Simulation summary

Within r2SCAN+D3(BJ), As substituting for Te (site 5 of 5) in Bi2Sb4Te9 (space group P-3m1) (3.7% As) is found to have a unit cell dimension a of 4.298 Å, a lattice constant c of 30.97 Å, a ⟨d_NN⟩ (dopant site, 6-fold coordination) of 2.981 Å and an atomic volume change ΔΩ/Ω_0 of -1.238 %. The (010) face of orthorhombic ScMnNi₂P₂ (space group Pmc2₁) (20.6 Å thick film) was studied in PBE, where its mean density of states in a window of roughly ±0.2 eV centred on E_F equals 0.610 states/eV per atom, its spin polarisation of the electronic states near the Fermi level equals -10.87 % and its maximum atom-resolved spin moment equals 3.044 Bohr magnetons. Within PBE, Bi-I is found to have a cell volume per atom of 36.8 Å³ per atom. Measurements on Bi (R-3m) find a volume of 34.99 Å³/atom (4 K, diffraction). orthorhombic HfSnS₄ (space group Imma) was studied in PBE, where its m_e* equals 0.19 m_e. Within PBEsol, the neutral point defect Ga_Te in rhombohedral InGaTe₂ (space group R-3m) (28-atom simulation cell, with respect to the elemental phases) is found to have an E_f of 0.68 eV. A 2D form of CdI2-type SnSe₂ (number of layers: 3) was studied in r2SCAN+rVV10, where its CBM depth below vacuum equals 5.32 eV. Experiment gives SnSe2 (P-3m1) an electron affinity of 5.18 eV (n-type). Within vdW-DF2, the (110) surface of LiPS3 (space group C2/m) (11.3 Å film) (remark: doubtful: it includes the strain energy of another functional's geometry) is found to have an E_surf of 0.25 J m⁻². The (100) face of ε-Cu₃Sn (space group Pmmn) (4.2 Å thick film) was studied in LDA, where its computed energy band gap equals 0.00 eV. When bulk Cu3Sn (Cmcm) is measured, the band gap is 0 eV (metallic, no gap). Within WC, Pb substituting for Al (next to 2 Cu and 2 Ru) in RuCu2Al6 (space group Cmmm) (8.33% Pb) is found to have a mean density of states in a window of roughly ±0.4 eV centred on E_F of 0.449 states/eV per atom. Within r2SCAN+D3(BJ), ZrTi4N5 (space group C2/m) is found to have a mean density of states in a window of roughly ±0.4 eV centred on E_F of 0.399 states/eV per atom. The (10-10) face of rhombohedral HfZrC₂ (space group R-3m) (5.7 Å thick film) was studied in PBE, where its E_surf equals 3.69 J m⁻². A sheet of Sn2GeTe2Se4 was studied in PBE, where its vacuum work function equals 5.25 eV. Within LDA, a sheet of AlBCO (space group P3m1) (1 layer) (remark: doubtful) is found to have a CBM depth below vacuum of 3.42 eV. trigonal Ga₂SeS (space group P3m1) was studied in GLLB-SC, where its computed minimum direct energy gap equals 1.991 eV. orthorhombic Ta₂AsP (space group Imm2) was studied in LDA, where its cell volume per atom equals 15.9 Å³ per atom. Within LDA, the (110) face of half-Heusler NiMnSb (space group F-43m) (6.2 Å thick film) is found to have a mean density of states in a window of roughly ±0.2 eV centred on E_F of 0.433 states/eV per atom and a maximum atom-resolved spin moment of 3.928 Bohr magnetons.